DFT results

compound, symmetry, case, theory, result, expt.
SnSeS, #156, -, r²SCAN+D3(BJ), V/N 24.6 Å³ per atom, -
AlGa₅P₆, #157, -, LDA, V/N 19.8 Å³ per atom, -
CoBr2, -, "sheet, on the lattice of CoCl2", PBEsol, magnetic moment 0.96 μB per atom, -
vanadium dioxide, #227, -, r²SCAN, V/N 11.2 Å³ per atom, VO2 (P21/c): volume 9.79 Å³/atom (diffraction)